First-principles data

NiSi (space group #216)
functional: GFN1-xTB (tight binding)
volume: 18.0 Å³ per atom
experimental value: NiSi (Pnma): volume = 12.10 Å³/atom (diffraction)

CuReO4 (space group #227)
functional: DFT-PBEsol
formation energy: -1.23 eV per atom

HfVC (space group #156)
functional: DFT-PBE
mean Fermi velocity: 2.145 10⁵ m/s
spin polarisation near the Fermi level: -10.88 %
largest spin moment on one atom: 0.322 μB

HfTi2VS8 (space group Pmmm), -2% biaxial strain in the (100) plane
functional: DFT-PBE
volume: 19.9 Å³ per atom

Sc2InN3 (space group #164), biaxially strained by +1% in the (0001) plane
functional: HSEsol
calculated band gap: 2.15 eV

Ti3V2Ge3 (space group #193), +1.6% uniaxial strain parallel to [0001]
functional: SCAN
density of states within about 0.4 eV of the Fermi level: 0.684 states/eV per atom

HfVSi8C10 (space group #8)
functional: DFT-PBE
density: 4.271 g/cm³
mean distance to the nearest neighbour: 1.907 Å
lattice constant a: 5.459 Å
lattice constant b: 15.94 Å
lattice constant c: 5.457 Å
β of the conventional cell: 109.9 °

Na5NiSC2 (space group #123)
functional: DFT-PBEsol
magnetic moment: 0.11 μB per atom

ScAl3N4 (space group #12)
functional: DFT-PBEsol
hole mass (harmonic mean over directions): 0.494 m_e

MoAs (space group I41md), on the lattice of NbAs
functional: PET-OMAD-S (machine-learned potential)
shear modulus (Hill average): 58.22 GPa
Young's modulus (Hill average): 152.2 GPa
elastic constant C11: 196.4 GPa
elastic constant C12: 116.7 GPa
elastic constant C13: 94.85 GPa
elastic constant C33: 181.2 GPa

ScHf2V (space group #25)
functional: PET-OMat-S (machine-learned potential)
volume: 20.6 Å³ per atom

Mg2Cd4Se3Te3 (space group #156)
functional: AM05
calculated smallest direct gap: 0.575 eV

CaMg2Sb2 (space group P-3m1), +1.2% biaxial strain in the (10-10) plane
functional: DFT-PBEsol
lattice constant c: 7.542 Å
density: 3.911 g/cm³
mean distance to the nearest neighbour: 2.917 Å
shortest distance from Ca to its first shell of neighbours: 3.229 Å
longest distance from Ca to its first shell of neighbours: 3.258 Å
strain normal to the (10-10) plane: -0.765 %
experimental value: unstrained CaMg2Sb2 (Al2CaSi2 type, P-3m1): density = 3.95 g/cm³ (direct density measurement); unstrained CaMg2Sb2 (P-3m1): a = 4.649, c = 7.561 Å (polycrystal, powder X-ray diffraction)

RuB4 (space group Pnnm), at 6 GPa
functional: DFT-PBE
lattice constant a: 4.724 Å
lattice constant b: 5.518 Å
lattice constant c: 3.093 Å
density: 5.944 g/cm³
mean distance to the nearest neighbour: 1.800 Å
shortest distance from Ru to its first shell of neighbours: 2.095 Å

TaMo2GeSi5 (space group Cm)
functional: MACE-MPA-0 (machine-learned potential)
formation energy: -0.40 eV per atom

GeSi3O8 (space group #12), biaxially strained by +2% in the (100) plane
functional: DFT-r2SCAN
electron effective mass: 0.43 electron masses